First-principles data

Na2ZrTeO6 [R-3]
functional: hybrid DFT (HSE06)
theoretical electronic band gap: 4.62 eV

Cu3Hg2In3Te8 [P-4]
functional: hybrid DFT (HSE06)
theoretical electronic band gap: 0.73 eV

BiAsSe3 [R3m]
functional: hybrid DFT (HSE06)
theoretical electronic band gap: 0.57 eV

Ba2ZnF6 [I4/mmm]
functional: hybrid DFT (HSE06)
theoretical electronic band gap: 7.34 eV

Hg8Zn3MnTe12 [P1]
functional: hybrid DFT (HSE06)
theoretical electronic band gap: 0.77 eV

BaMoSiO6 [Fddd]
functional: hybrid DFT (HSE06)
theoretical electronic band gap: 4.37 eV

Ta2Ga [I4/mcm]
functional: DFT (r2SCAN)
theoretical electronic band gap: 0.00 eV

Ti3CO2 [Fddd]
functional: DFT (r2SCAN)
theoretical electronic band gap: 0.00 eV

ZnSiSb2 [I-42d]
functional: HSE06+D3
theoretical electronic band gap: 1.19 eV

MgZr3N [Pm-3m]
functional: DFT (r2SCAN)
theoretical electronic band gap: 0.00 eV

Tl2ZnSnS4 [I-42m]
functional: HSE06 with spin-orbit coupling
theoretical electronic band gap: 1.05 eV

Ag2PbTe3 [Imm2]
functional: r2SCAN+rVV10
theoretical electronic band gap: 0.00 eV

Y6CoBi2 [Imm2]
functional: r2SCAN+rVV10
theoretical electronic band gap: 0.00 eV

BaBi4O9 [P2/c]
functional: hybrid DFT (HSE06)
theoretical electronic band gap: 1.93 eV

Ta11MoSi24 [C2]
functional: DFT (r2SCAN)
theoretical electronic band gap: 0.00 eV

Zn8Ge8BiSb15 [C2]
functional: HSEsol
theoretical electronic band gap: 0.53 eV

Lu2Rh3Ge [R-3m]
functional: DFT (r2SCAN)
theoretical electronic band gap: 0.00 eV

SrAu2As4 [Fddd]
functional: hybrid DFT (HSE06)
theoretical electronic band gap: 0.12 eV

MgGa2Se4 [R-3m]
functional: hybrid DFT (HSE06)
theoretical electronic band gap: 1.15 eV
experiment: band gap = 2.2 eV (290 K, optical absorption)

CaCe2PN5 [I4/mcm]
functional: hybrid DFT (HSE06)
theoretical electronic band gap: 1.49 eV

Ca2NCl [R-3m]
functional: r2SCAN+rVV10
theoretical electronic band gap: 2.65 eV

Pb4Zr3TiO12 [I4mm]
functional: hybrid DFT (HSE06)
theoretical electronic band gap: 3.28 eV

Na2ZnP2O7 [P21/c]
functional: hybrid DFT (HSE06)
theoretical electronic band gap: 6.14 eV

BeGeAs2 [I-42d]
functional: r2SCAN+rVV10
theoretical electronic band gap: 0.88 eV